optB86b-vdW predicts that rhombohedral antimony triselenide has an average volume per atom of 27.0 A^3/atom. As measured, Sb2Se3 (Pnma) has a volume of 27.09 Å³/atom (diffraction).
r2SCAN meta-GGA gives cubic Pd₅Mg₄As₄ in P-43m an average volume per atom of 17.6 A^3/atom.